{"compound": "rock-salt InN", "space_group": "No. 225", "system": "(110) in-plane biaxial strain of -0.8%", "experiment": "InN (F-43m): highest zone-centre phonon 457 cm⁻¹ (film, Raman scattering)", "method": "GFN1-xTB (tight binding)", "remark": "without LO-TO splitting", "highest optical phonon frequency at Γ [cm-1]": 274}
{"compound": "S4 Se6 Sn4 Ti1", "space_group": "No. 156", "method": "rVV10", "calculated Eg^dir [eV]": 0.403}
{"compound": "Hf1 Zn2", "space_group": "No. 164", "experiment": "Hf1 Zn2 (Fd-3m): volume 16.34 Å³/atom (diffraction)", "method": "HSE06", "volume [Å^3/atom]": 16.9}
{"compound": "Cd5 Hg1 S4 Se2", "space_group": "No. 164", "method": "optB88-vdW", "remark": "doubtful", "D(E) averaged from about 0.4 eV below to about 0.4 eV above EF [states/eV per atom]": 0.320}